Simulation summary

Compound & Space group & Method & Calculated band gap [eV] & experiment \\
\hline
Sr2Si5N8 & Pmn2_1 & HSE06 & 4.5 & band gap = 4.68 eV (orthorhombic, powder, diffuse reflection spectroscopy) \\